DFT results

| formula | symmetry | system | measured | theory | remark | result |
|---|---|---|---|---|---|---|
| cubic ZrBaO3 | #221 | - | band gap 5.0 eV (perovskite, powder, optical spectroscopy) | HSE06@PBE | - | calculated band gap Eg 5.06 eV |
| Sr2Ga3Al5 | P2 | -2.4% uniaxial strain along [001] | - | TPSS | - | DOS within ~0.2 eV of EF 0.222 states/eV per atom |
| FeB2 | #62 | (010)-plane biaxial strain: -1% | - | HSE06 | - | calculated lowest direct bandgap 1.384 eV |
| TiZrHf2O8 | #25 | pressure: 4.5 GPa | - | SCAN | doubtful | effective mass of electrons 2.86 m_e |
| CoBr2 | - | ultrathin sheet | - | PBEsol | - | mean 2D Young's modulus 19.50 N/m; highest spin magnetic moment among all atomic sites 2.362 μB |
| Ga4In4S3Se5 | #156 | +2.25% shear, axes [1-100] and [0001] | - | PBE+D3(BJ) | doubtful | hole effective mass mh* harmonically averaged over directions 0.250 m_e |
| CuSnO2 | #99 | - | - | PBE+D3(BJ) | - | DOS within ~0.2 eV of EF 0.443 states/eV per atom; mean Fermi velocity ⟨vF⟩ 3.219 10⁵ m/s |
| GeTi2O6 | #21 | - | - | PBEsol | doubtful | hole effective mass mh* harmonically averaged over directions 2.286 m_e |
| rhombohedral Al4C3 | R-3m | +2% uniaxial strain along [0001] | unstrained Al4C3 (R-3m): volume 11.42 Å³/atom (diffraction) | PBE | - | cell volume per atom 11.9 Å³/atom |
| SnOS | #129 | - | - | PBE+D3(BJ) | - | formation energy -0.76 eV per atom |
| HfTi2CN2 | #156 | - | - | SevenNet-l3i5 (machine-learned potential) | - | cell volume per atom 10.6 Å³/atom |
| AlCu2Pt | #65 | - | - | RPBE | doubtful: it includes the strain energy of another functional's geometry | formation energy -0.32 eV per atom |
| Ba4Zr3SnO12 | P4/mmm | - | - | r2SCAN | - | effective mass of electrons 0.59 m_e |
| VTi3B4 | #6 | +3% (001) biaxial strain, out-of-plane dimension fixed | - | PBE | - | DOS within ~0.2 eV of EF 0.548 states/eV per atom; strain energy per atom 29.55 meV/atom; mean biaxial stress (tension positive) 14.45 GPa |
| HfZrSe4 | I41/a | - | - | PBEsol | - | ρ 6.968 g/cc; nearest-neighbor distance averaged over all atoms 2.610 angstrom; unit-cell parameter a 6.472 angstrom; lattice parameter c 13.33 angstrom; min. NN distance for Zr 2.733 angstrom |
| AlGa4InP6 | #146 | (0001)-plane biaxial strain: +2% | - | HSE06@PBE | - | calculated band gap Eg 1.73 eV |
| PtVSe2Te2 | #10 | - | - | HSEsol | - | magnetic moment 0.32 μB/atom |
| Al7GaN8 | #8 | pressure: 5 GPa | - | PBEsol | - | cell volume per atom 10.3 Å³/atom |
| VMoTe2 | P-3m1 | - | - | PBE | doubtful | cell volume per atom 21.4 Å³/atom |
| AlGaMn6 | #65 | (001)-plane biaxial strain: +2.4% | - | PET-OMat-S (machine-learned potential) | - | strain energy per atom 9.746 meV/atom; mean biaxial stress (tension positive) 5.271 GPa |
| PtCu2Ti | F-43m | - | - | SevenNet-0 (machine-learned potential) | - | formation energy -0.46 eV per atom |
| GeSi7 | #115 | - | - | PBE | doubtful | effective mass of electrons 0.29 m_e |
| Fe2LaBaO6 | #225 | -2% [111] uniaxial strain | - | PBEsol | - | unit-cell parameter a 7.673 angstrom; ρ 7.117 g/cc; nearest-neighbor distance averaged over all atoms 2.072 angstrom; minimum distance from La to its nearest neighbors 2.690 angstrom; longest La–X distance (X = first-shell neighbor) 2.735 angstrom; average lateral strain 0.501 % |
| CrGaO3 | #161 | at the lattice parameters of InCrO3 | - | HSE06 | - | magnetic moment 0.60 μB/atom |
| Zn2CdMgO4 | #160 | - | - | MACE-MPA-0+D3(BJ) (machine-learned potential) | - | bulk modulus 117 GPa |
| TiMoSe4 | P-6m2 | +1.5% uniaxial strain along [0001], other dimensions held | - | PBE+D3(BJ) | - | DOS within ~0.2 eV of EF 0.219 states/eV per atom; strain energy per atom 0.674 meV/atom; uniaxial stress (tension positive) 0.736 GPa |
| TaSiC2 | P3m1 | - | - | PET-OMAD-S (machine-learned potential) | without LO-TO splitting | highest optical phonon frequency at Γ 720 cm^-1 |
| YGaInN3 | P3m1 | - | - | r2SCAN+rVV10 | - | formation energy -0.68 eV per atom |
| CdPb5O6 | - | sheet, +0.5% uniaxial strain in its plane, at right angles to a shortest lattice vector | - | HSE06@PBE | - | calculated lowest direct bandgap 3.277 eV |
| W2Mo2S3Se5 | P3m1 | -0.75% biaxial strain in the (0001) plane | - | GFN1-xTB (tight binding) | - | strain energy per atom 1.239 meV/atom; mean biaxial stress (tension positive) -1.452 GPa |
| Se | #12 | - | - | PBE+D3(BJ) | - | energy relative to the P3121 phase 99.01 meV/atom |
| B8N7P | #8 | - | - | PET-MAD-S 1.6 (machine-learned potential) | - | lowest ω_opt(Γ) (< 0 if imaginary) 304.9 cm^-1 |